At the Boltzmann equation in r2SCAN level, pyrite-type rhodium dioxide shows a wave-like tunneling fraction of the lattice thermal conductivity at room temperature from the Boltzmann transport equation with r2SCAN of 0.00 % and an average frequency-normalised phonon linewidth at room temperature (Boltzmann transport, r2SCAN) of 0.30 %.
At the DFT (r2SCAN) level, RbYTe2 (space group P63/mmc) shows an e-ph coupling parameter for 0.05 doped holes per atom using the r²SCAN functional of 0.162, an Allen–Dynes log-average phonon frequency (0.05 holes/atom, r2SCAN) of 8.2 meV, a superconducting critical temperature Tc at a hole doping of 0.05 per atom (anisotropic theory, r2SCAN) of 0.0 K and a r2SCAN Tc for p-type doping of 0.05 holes per atom of 0.0 K.
According to DFT (r2SCAN), Ta9VO25 (space group I-4) has a G of 83 GPa and a Young's modulus of 216 GPa.
According to r2SCAN+U+rVV10, Fe2NaK3O8 (space group P-3m1, No. 164) has a maximum local magnetic moment of 1.41 μ_B, a spontaneous magnetization of 0.00 T and a FM stabilisation energy against the most favourable competing order of -2 meV per magnetic atom.
At the DFT (r2SCAN) level, tetragonal strontium bismuth tantalate(101) surface shows a surface energy per unit area of 1.0 J/m².
At the derived from AMSET without the carriers' screening of phonons (r2SCAN's bands fitted to HSE06's, with spin-orbit coupling), and from the phonons' Boltzmann equation (r2SCAN) level, CaIn2O4 (calcium indate) (space group Fd-3m, No. 227) shows a peak n-type ZT at 900 K with the lattice thermal conductivity scaled from 300 K of 0.0478.
At the r2SCAN+rVV10 level, Zn2MgSe3 (space group Cmc21, No. 36) shows a crystallographic density Dx of 4.59 g cm⁻³, a formation energy with respect to competing phases of 19 meV/atom and an energy of cohesion of 3.24 eV atom⁻¹.
At the HSE06, with r2SCAN's spin-orbit correction level, Bi2K4O5 (space group P-1, No. 2) shows a calculated band gap energy Eg of the photodiode material of 3.70 eV.
According to r2SCAN+U, with HSE06's ε∞, FeCuBi2O6 (space group R3, No. 146) has a maximum thickness-extensional electromechanical coupling k_t² of 21.6 %, a maximum longitudinal piezoelectric voltage coefficient of 66.6 mV m/N, a (e31,f²/ε)_max of 12.7 GPa and a max. thickness-shear k² of 21.5 %.
According to Meep, on r2SCAN with the gap of HSE06, Ga2Mg2Se2S3 (space group P-3m1, No. 164) has an efficiency η of a metalens zone (λ = 532 nm) of 60 %.
According to DFT (r2SCAN), GaZn3YBaO7 (space group P63mc, No. 186) has a volume per atom of 14 Å³/atom.
At the Boltzmann equation in the hybrid HSE06 level, brunogeierite (iron orthogermanate) (temperature: 300) shows an average fractional linewidth Γ/ω at room temperature from the HSE06 phonon BTE of 1.87 % and a ratio of coherences' conductivity κC to total lattice thermal conductivity at room temperature (Boltzmann equation, HSE06) of 5.29 %.
At the hybrid DFT (HSE06) level, GaNd3O6 (space group Cmc21, No. 36) shows a largest eigenvalue of the κl tensor at room temperature (HSE06 + BTE) of 5.04 W/mK.
At the r2SCAN+rVV10 level, Sr5Sb2O2 (space group Ima2, No. 46) shows a total magnetic moment per atom of 0.0 Bohr magnetons per atom.
According to DFT (r2SCAN), the (201) surface of Y2O2Te (space group C2/c) has a surface energy per unit area of 0.9 J/m².
At the DFT (r2SCAN) level, Y3MgIn2 (space group P-3m1) shows a total magnetic moment per atom of 0.0 Bohr magnetons per atom.
At the DFT (r2SCAN) level, the (01-1) surface of CuZn3GaS5 (space group P1) shows a surface energy per unit area of 0.4 J/m².
At the HSE06, on the structure from r2SCAN+rVV10, of the electrons alone, at long wavelengths level, Bi2Ge2S5 (space group P-3m1, No. 164) shows a birefringence Δn calculated with HSE06 of 0.924 and a HSE06 refractive index of 3.890.
According to DFT (r2SCAN), Na2MoO4 (sodium molybdate) (space group Fd-3m, No. 227) has a Raman scattering efficiency of the strongest peak above 50 cm⁻¹ of 105.3 10⁻⁹ per cm and steradian, a total Raman scattering efficiency above 50 cm⁻¹ (excluding LO modes) of 259.9 10⁻⁹ per cm and steradian, a fraction of the total integrated Raman intensity in the strongest peak of 41 % and a frequency of the highest optical mode at q = 0 neglecting LO–TO splitting of 910 cm⁻¹. As measured, Na2MoO4 (Fd-3m) has a highest zone-centre phonon of 888 cm⁻¹ (cubic spinel, powder, 300 K, Raman spectroscopy).
At the hybrid DFT (HSE06) level, CsAs2Te4 (space group P1, No. 1) shows a calculated minimum direct energy gap of 1.42 eV and a calculated E_gap with SO coupling of 1.03 eV.
According to Boltzmann equation in r2SCAN, with Te's mass set to 79, ZnCu2SiTe3S (space group Cm, No. 8) (temperature: 300, mass of: Te, mass: 79.0) has a share of κ_lat due to interband phonon tunnelling at room temperature (r2SCAN, Boltzmann equation, mass substitution on one element) of 1.47 %, a 4-phonon to total scattering rate ratio τ_4ph⁻¹/τ_tot⁻¹ for heat-carrying modes with one element's mass rescaled (phonon BTE, r2SCAN, 300 K) of 9.6 %, a Λ50 at room temperature (phonon BTE, r2SCAN, mass of one element changed) of 225.2 nm, a BTE-calculated LTC along the a axis at room temperature using r2SCAN with one element assigned a different mass of 5.55 W/mK, a b-axis lattice thermal conductivity at room temperature (BTE, r2SCAN) with the atomic mass of one element changed of 5.97 W/mK and a κL along c at room temperature (r2SCAN BTE, mass of one atomic species changed) of 5.74 W/mK.
At the DFT (r2SCAN) level, Bi4As2Se3 (space group P-3m1, No. 164) shows a total magnetic moment per atom of 0.0 Bohr magnetons per atom.
At the r2SCAN+rVV10 level, Bi4Te3S3 (space group R3m) shows a bulk modulus B of 33 GPa.
At the DFT (r2SCAN) level, OsGe (space group P213) shows a total magnetic moment per atom of 0.0 Bohr magnetons per atom.
At the DFT (r2SCAN) level, Zr2La2O5Se2 (space group I4/mmm, No. 139) shows an E_f of -3.3 eV atom⁻¹.
At the r2SCAN+U level, SrZnVP2O8 (space group P-1, No. 2) shows a bulk modulus B of 89 GPa.
At the r2SCAN+U level, Co2SeO3F2 (space group Pnma, No. 62) shows a G of 43 GPa and a Young's modulus of 109 GPa.
According to DFT (r2SCAN), Ga4As2O9 (space group Pbam, No. 55) has a lattice thermal conductivity along the a axis at room temperature from the Boltzmann transport equation with r2SCAN of 4.28 W/mK, a b-axis lattice thermal conductivity at room temperature from the Boltzmann transport equation with r2SCAN of 4.76 W/mK, a lattice thermal conductivity along the c axis at room temperature (BTE, r2SCAN) of 6.11 W/mK, a phonon mean-free-path at a normalised accumulated thermal conductivity of 0.5 at room temperature (Peierls–Boltzmann equation, r²SCAN) of 81.5 nm, an isotropic average of the lattice thermal conductivity tensor at room temperature without isotopic disorder (phonon Boltzmann equation, r2SCAN meta-GGA) of 5.08 W/mK and a four-phonon scattering rate of heat-carrying phonons normalized to their total rate at room temperature (Boltzmann equation, r2SCAN functional) of 19.0 %.
According to hybrid DFT (HSE06), V2MnO5 (space group Cmcm, No. 63) has a calculated energy band gap of 3.6 eV.
At the phonons alone in r2SCAN, at 300 K level, Sc5CS4 (space group I4/m, No. 87) shows a mean free path of conduction electrons at room temperature with the r2SCAN meta-GGA of 5.8 nm.
At the Meep, on r2SCAN+rVV10 level, PdAsSe (space group P213) shows a contrast of the reticle's dense line/space pattern of 95.8 % and a reticle-induced offset in best focus between two pitches of 8.5 nm.
According to DFT (r2SCAN), ThCa6O8 (space group Fm-3m, No. 225) has an E_f of -3.3 eV atom⁻¹.